At the HSE06 level, SnSeS4 in P2/m shows a calculated electronic band gap of 1.6 eV.

According to PBEsol, CdKRbO2 in I4mm has a reciprocal of the direction-averaged inverse hole effective mass of 1.971 m0, a Hill-averaged shear modulus GH of 12.83 GPa, a Young's modulus (Voigt–Reuss–Hill average) of 33.64 GPa, a C11 of 39.01 GPa and a C12 of 16.25 GPa.

At the sX-LDA level, MgMoO4 in Cmcm shows a calculated smallest direct gap of 5.257 eV. In the lab, MgMoO4 (C2/m) shows a band gap of 4.97 eV (single crystal, optical absorption edge).

At the BEEF-vdW level, Zr3NbC2N2 in Cmmm shows a cell volume per atom of 12 Å³/atom.